Computed values

Within DFT-PBEsol, hexagonal RbPdH3 (#194) is found to have a cell volume per atom of 15.9 Å^3/atom. Mg2NiIr (Fm-3m) was studied in DFT-HSE06 (remark: doubtful: it includes the strain energy of another functional's geometry), where its enthalpy of formation equals -0.33 eV per atom. rhombohedral silver aluminum sulfide (#166) (-3.6% uniaxial strain along [1-100]) was studied in DFT-PBEsol, where its E_strain equals 7.011 meV atom⁻¹ and its stress along the uniaxial loading direction (positive for tension) equals -3.141 GPa. triclinic BaAu2SiTe3Se (#1) (-0.8% uniaxial strain along [100]) was studied in DFT-HSE06, where its lowest optical phonon frequency at Γ (imaginary shown as negative) equals 22.98 cm-1. cubic NbFe4Pd (#216) was studied in HISS, where its net spin moment equals 1.56 μB/atom. Within DFT-HSE06, SiGe (R-3m) (-1.5% biaxial strain in the (0001) plane) is found to have a calculated lowest direct bandgap of 1.408 eV. trigonal SnPbSi (#156) (on the lattice of SnGeSi) was studied in DFT (LDA), where its density of states within about 0.2 eV of the Fermi energy equals 0.134 states/eV per atom. Cd2Zn3Se4Te (Imm2) was studied in DFT-PBEsol, where its K_0 equals 56 GPa. Within DFT-HSE06, tetragonal CsKCd2As2 (#99) (on the lattice of RbKCd2As2) is found to have a calculated lowest direct bandgap of 1.120 eV. Within DD-RSH-CAM, lucabindiite (KAs4O6Cl) is found to have a calculated energy gap of 5.99 eV. rhombohedral Mg2Sc2Ag3 (#166) was studied in OFR2, where its calculated energy gap equals 0.00 eV. Within OFR2, cubic MgCdAg2 (#225) is found to have a cell volume per atom of 17.9 Å^3/atom. Experiment gives it a volume of 18.29 Å³/atom (diffraction). Within DFT-HSE06, orthorhombic Zr2RhP (#38) (on the lattice of Zr2NiP) is found to have a calculated energy gap of 0.00 eV. K5H4Br (Immm) was studied in HLE17 (remark: doubtful), where its electron band mass equals 0.75 m0. MgPt5P (P4/mmm) was studied in LDA+SOC, where its density of states within about 0.2 eV of the Fermi energy equals 0.448 states/eV per atom. Within rMS-RPBEl, orthorhombic Ta5Nb (#65) is found to have a density of states within about 0.2 eV of the Fermi energy of 1.354 states/eV per atom. Sr3Ca3GeO8 (C2/m) was studied in DFT-r2SCAN, where its enthalpy of formation equals -2.81 eV per atom. Within DFT (LDA), monoclinic InAlGa2S6 (#8) (remark: doubtful: it includes the strain energy of another functional's geometry) is found to have an enthalpy of formation of -0.82 eV per atom. Within r2SCAN+D3(BJ), ZrAuCl6 (P-1) (-1% biaxial strain in the (010) plane) is found to have a density of states within about 0.2 eV of the Fermi energy of 0.566 states/eV per atom, an E_strain of 1.160 meV atom⁻¹ and a mean in-plane stress σ_∥ (positive = tensile) of -0.744 GPa. Within DFT-r2SCAN, rhombohedral In5Al2As4Sb3 (#160) is found to have an a-axis length of 4.372 Å, a unit-cell edge length c of 75.16 Å, a ρ_calc of 5.177 g cm⁻³ and a nearest-neighbor distance averaged over all atoms of 2.634 Å. tetragonal SrFeGe (#129) was studied in DFT-PBEsol (remark: not the ground state), where its density of states within about 0.2 eV of the Fermi energy equals 0.852 states/eV per atom, its electron spin polarization in an energy window around E_F equals -55.74 %, its shear modulus (VRH average) equals 20.99 GPa, its VRH-averaged elastic modulus E equals 52.08 GPa, its elastic constant C11 equals 77.82 GPa and its elastic constant C12 equals 24.05 GPa. AlB2N3 (P63mc) (at 4 GPa) was studied in PET-OMAD-S (machine-learned potential), where its cell volume per atom equals 7.3 Å^3/atom. monoclinic Ba2CaSnSe3S (#6) was studied in PET-MAD-S 1.6 (machine-learned potential), where its K_0 equals 42 GPa. rhombohedral In2SeS (#160) was studied in GAM (remark: doubtful: it includes the strain energy of another functional's geometry), where its enthalpy of formation equals -0.34 eV per atom. monoclinic La4PAsSb2 (#10) (-1% uniaxial strain along [001]) was studied in rev-vdW-DF2, where its density of states within about 0.2 eV of the Fermi energy equals 0.138 states/eV per atom. Within DFT-PBEsol, tetragonal ZnBeSe2 (#122) (+4.5% shear strain between [110] and [001]) is found to have a lowest optical phonon frequency at Γ (imaginary shown as negative) of 84.68 cm-1, a ⟨ε_∞⟩ of 6.748 and a directionally averaged long-wavelength refractive index of 2.598. Within MACE-MPA-0 (machine-learned potential), monoclinic Ru3Co2Al5 (#10) (remark: without LO-TO splitting) is found to have a highest optical phonon frequency at Γ of 370 cm-1. Within DFT (LDA), orthorhombic CaRu2C2 (#70) (remark: doubtful: it includes the strain energy of another functional's geometry) is found to have an enthalpy of formation of -0.10 eV per atom. trigonal GaAl3N4 (#156) (-1.2% uniaxial strain along [0001]) was studied in DFT-PBEsol, where its E_strain equals 1.602 meV atom⁻¹ and its stress along the uniaxial loading direction (positive for tension) equals -3.860 GPa. rhombohedral Zn6MgS6Se (#160) was studied in PET-OMat-S (machine-learned potential), where its cell volume per atom equals 21.1 Å^3/atom. Within WC, tetragonal BaYAg2 (#123) is found to have a density of states within about 0.4 eV of the Fermi energy of 0.822 states/eV per atom. Within rVV10, TiTe2 (I4/mmm) is found to have a cell volume per atom of 26.3 Å^3/atom. As measured, TiTe2 (P-3m1) has a volume of 26.76 Å³/atom (diffraction).